{"formula": "ScInO3", "sg": "I4/mcm, tetragonal", "xc": "PBE", "calculated band gap [eV]": 1.49}
{"formula": "YNbO4", "sg": "P2/c, monoclinic", "case": "(010) in-plane biaxial strain of +2%", "xc": "LDA", "calculated smallest direct gap [eV]": 3.692, "measured": "unstrained YNbO4 (C2/c): band gap 4.4 eV (transmittance)"}
{"formula": "MnNiAgCd", "sg": "P4mm, tetragonal", "case": "fixed MnNiAgGa cell", "xc": "PBE", "average nearest-neighbor distance [angstrom]": 2.620, "mean bond length between the Cd site and its 12 nearest neighbours [angstrom]": 2.740}
{"formula": "TaNbN2", "sg": "Pm, monoclinic", "case": "(001) in-plane biaxial strain of +1%", "xc": "PET-OMAD-S (machine-learned potential)", "V/N [Å³ per atom]": 10.8}
{"formula": "SiGe", "sg": "Fm-3m, cubic", "case": "fixed SiSn cell", "xc": "PBE", "average nearest-neighbor distance [angstrom]": 2.829, "mean bond length between the Ge site and its 6 nearest neighbours [angstrom]": 2.829}
{"formula": "BN", "case": "sheet, +1% biaxial strain in its plane", "xc": "GFN1-xTB (tight binding)", "calculated smallest direct gap [eV]": 4.127}
{"formula": "Cd2STe", "sg": "R-3m, rhombohedral", "xc": "PBE", "cell length a [angstrom]": 4.089, "c lattice constant [angstrom]": 20.50, "crystallographic density D_x [g/cc]": 6.455, "average nearest-neighbor distance [angstrom]": 2.863}
{"formula": "WMo5", "sg": "P4/mmm, tetragonal", "case": "-0.8% axial strain in the [001] direction", "xc": "EAM (force field)", "E_strain [meV atom⁻¹]": 1.198, "uniaxial stress σ (positive in tension) [GPa]": -3.033}
{"formula": "TiVSi2", "sg": "Pmmm", "xc": "PBE", "bulk modulus B_0 [GPa]": 147}
{"formula": "PbGe11", "sg": "P3m1, trigonal", "xc": "r2SCAN", "remark": "doubtful: it includes the strain energy of another functional's geometry", "formation energy per atom [eV/atom]": 0.10}
{"formula": "MgCdTe2", "sg": "P3m1, trigonal", "case": "(0001) in-plane biaxial strain of +1.5%", "xc": "GW (G0W0 from PBEsol)", "calculated smallest direct gap [eV]": 2.074}
{"formula": "ZrSi5N8", "sg": "I-4, tetragonal", "case": "(001) in-plane biaxial strain of -1.5%", "xc": "GFN1-xTB (tight binding)", "remark": "doubtful", "directional harmonic mean hole mass ⟨1/m_h*⟩⁻¹ [mₑ]": 3.335}